Task: estimate the HSE result for BN [P-6m2, No. 187].
Answer: computed lowest direct bandgap 5.839 eV
When BN (hexagonal layered, P63/mmc) is measured, the smallest direct gap is 6.36 eV (film, 300 K, photocurrent excitation spectroscopy).